compound  space group  system  theory  result  experiment
Ba5Nb4O15  P-3m1  manganese atom occupying a niobium lattice site (3-fold site), 1 of 4 replaced  DFT (r2SCAN)  calculated largest gap near EF 1.964 eV; calculated occupied-unoccupied gap 0.000 eV  undoped Ba5Nb4O15 (P-3m1): band gap 3.59 eV (powder, UV-vis diffuse reflectance)
WRuO4 (100) surface  Cmmm  slab thickness = 10.2 Å  DFT (r2SCAN)  surface energy 1.82 J m-2  -
Ti6CrMn2Ir3  Cmmm  -  PET-OMat-S (machine-learned potential)  bulk modulus B 199 GPa  -
CaZrO3  -  (010) film, about 10 Å thick (on the ordered crystal's own axes), with Zn for the outermost Ca  DFT (PBEsol)  EA 3.79 eV  -